First-principles data

LiAg₂TaSe₄ (I-4), -4.5% [100] uniaxial strain, lateral dimensions fixed by DFT-HSE06 (remark: doubtful) -> harmonic average of the effective mass of holes over crystal directions 0.862 m_0
V₃Pd₂Pt (P4/mmm), ε_[110] = +0.8%, uniaxial by DFT-r2SCAN -> calculated band gap 0.00 eV
MnCoPd2Ni8 (P-1), +1.6% biaxial strain in the (001) plane by DFT-r2SCAN -> volume 11.9 Å^3/atom
CoFe (C2/m) by DFT-PBEsol -> volume 10.0 Å^3/atom; vs experiment: CoFe (Pm-3m): volume 11.66 Å³/atom (diffraction)
In3S4 (Fd-3m) by PET-OMat-S (machine-learned potential) -> formation energy per atom -0.51 eV/atom
ZrCo₂Sb₂ (P-3m1), pressurized to 6 GPa by DFT-PBEsol -> DOS within ~0.2 eV of EF 0.737 states/eV per atom
Ca₄MgSe₅ (R-3m) by DFT (LDA) (remark: doubtful: it includes the strain energy of another functional's geometry) -> formation energy per atom -2.00 eV/atom
Ru3Pt5 (Cmmm) by PET-OMat-S (machine-learned potential) -> volume 14.9 Å^3/atom
IrCo6Ni5 (Cmmm), +4.5% uniaxial strain along [001], other dimensions held by DFT-HSE06 -> magnetization M 1.37 μB/atom
Cu4AlInS6 (Cm), -1% uniaxial strain along [001] by DFT-r2SCAN -> volume 18.9 Å^3/atom
Co₄RuNiAl₂ (Cmmm) by DFT-PBEsol -> formation energy per atom -0.19 eV/atom
Sr2AgO2Cl (R-3m) by DFT-r2SCAN -> optical transition energy (median) 8.084 eV
Co₄ZnAl₃ (P4/mmm), with the lattice vectors of Co₄ZnGa₃ by DFT-PBEsol -> C33 291.6 GPa, C44 144.3 GPa, isotropic Poisson ratio (VRH) 0.236, polycrystalline P-wave velocity 6.951 km s⁻¹, vt (polycrystal) 4.083 km s⁻¹, elastic Debye temperature θD 598.8 K
InGa₃N₃As (R3m) by SCAN (remark: doubtful) -> DOS within ~0.2 eV of EF 0.149 states/eV per atom
MnTiCu (P4/nmm) by MGGAC -> DOS within ~0.2 eV of EF 0.655 states/eV per atom
Rb3SbSeTe3 (R3m) by DFT-r2SCAN -> average electron effective mass 0.60 m_0